Calculated properties

r2SCAN+rVV10 run on PbCdTe2 (Cm) finished: formation energy = -0.33 eV/atom
GGA-PBE run on half-Heusler LuNiBi, (001) in-plane biaxial strain of -1% finished: volume = 21.7 Å³/atom
AM05 run on monoclinic SiO2 (C2/c), (010) in-plane biaxial strain of -0.8% finished: calculated smallest direct gap = 5.805 eV [measured: unstrained SiO2 (P42/mnm): optical gap 8.75 eV (single crystal, 290 K, optical absorption threshold)]
GGA-PBE run on LuCoAl (Amm2) finished: volume = 16.7 Å³/atom
GGA-PBE run on tetragonal SrAgSeH (P4/nmm) finished: electron effective mass = 0.19 m_e
GGA-PBE run on TiNbO4 (P-4m2) finished: magnetic moment = 0.16 μB/atom
GGA-PBEsol run on cubic Sr2GaSbO6 (Fm-3m) finished: calculated smallest direct gap = 1.069 eV
MEAM (force field) run on hexagonal LiMg2 (P6_3/mmc) finished: shear modulus (Hill average) = 9.49 GPa, Young's modulus (Hill average) = 25.28 GPa, energy relative to the P-3m1 structure = -6.27 meV/atom
GFN1-xTB (tight binding) run on rhombohedral Ga4AlAs5 (R3m) finished: shear modulus (Hill average) = 29.13 GPa, Young's modulus (Hill average) = 74.58 GPa
revPBE run on trigonal Hf2CrN3 (P-3m1) (remark: not the ground state) finished: magnetic moment = 0.33 μB/atom
HSE06@PBE run on cubic ZnSe, (111) in-plane biaxial strain of +2% finished: calculated smallest direct gap = 1.870 eV [measured: unstrained ZnSe (zincblende, F-43m): band gap 2.67 eV]
SevenNet-l3i5+D3(BJ) (machine-learned potential) run on rhombohedral SbSc3O6 (R3) finished: shear modulus (Hill average) = 54.21 GPa, Young's modulus (Hill average) = 141.5 GPa, elastic constant C11 = 216.0 GPa, elastic constant C12 = 118.7 GPa, elastic constant C13 = 75.55 GPa, elastic constant C33 = 152.6 GPa
GGA-PBE run on tetragonal Sr2ZrRuO6 (P4/mmm), starting from the P4mm structure finished: volume = 13.5 Å³/atom
PET-MAD-S 1.6 (machine-learned potential) run on Ge (P43212) finished: volume = 20.8 Å³/atom [measured: volume 20.45 Å³/atom (diffraction)]
GGA-PBE run on rhombohedral K2TaNbO6 (R3m) finished: volume = 13.2 Å³/atom
rev-vdW-DF2 run on hexagonal CrN (P-6m2) finished: density of states within about 0.2 eV of the Fermi level = 0.696 states/eV per atom, mean Fermi velocity = 3.308 10⁵ m/s
GGA-PBEsol run on tetragonal WTaGeSi3 (P4mm), under +2.25% shear between [100] and [001] finished: calculated band gap = 0.00 eV
GGA-PBEsol run on triclinic Ag3VO4 (P-1), (001) in-plane biaxial strain of +1% (remark: doubtful: it relaxed to a cell whose proportions differ from the given one's by over 8%) finished: volume = 14.1 Å³/atom [measured: unstrained Ag3VO4 (C2/c): volume 14.58 Å³/atom (100 K, diffraction)]
DFT-LDA run on RuNiCl6, two-dimensional (2D) nanosheet, biaxially strained in plane by +0.5% finished: calculated smallest direct gap = 0.445 eV
DFT-LDA run on tetragonal ZnSnO2 (P4mm) finished: volume = 15.8 Å³/atom
SevenNet-l3i5 (machine-learned potential) run on orthorhombic LiGaVS4 (Imma) finished: formation energy = -0.81 eV/atom
r2SCAN meta-GGA run on orthorhombic Ti3WIrCu5 (Amm2), at a pressure of 2 GPa finished: lattice constant a = 4.381 Å, lattice constant b = 4.365 Å, lattice constant c = 14.20 Å, density = 10.24 g/cm³, mean distance to the nearest neighbour = 2.567 Å, shortest distance from Cu to its first shell of neighbours = 2.495 Å
GGA-PBE run on monoclinic La2YLuO6 (P2_1/c), (001) in-plane biaxial strain of +1% finished: volume = 15.2 Å³/atom
r2SCAN+rVV10+SOC run on cubic WTe2 (Pa-3) finished: transverse speed of sound in a polycrystal = 2.285 km/s, elastic Debye temperature = 261.4 K [measured: WTe2 (Pmn21): Debye temperature 134 K (from the heat capacity)]